DFT results

PBEsol predicts that α-titanium(II) oxide (+2% biaxial strain parallel to (001)) has a volume per atom of 10.7 Å3/atom. In experiments on unstrained TiO (C2/m), the volume is 10.80 Å³/atom (diffraction).
LDA gives SnSi3C4 in No. 215 (under uniaxial strain of +0.8% in the [111] direction) (remark: without LO-TO splitting) an ω_max(Γ) of 796 cm^-1.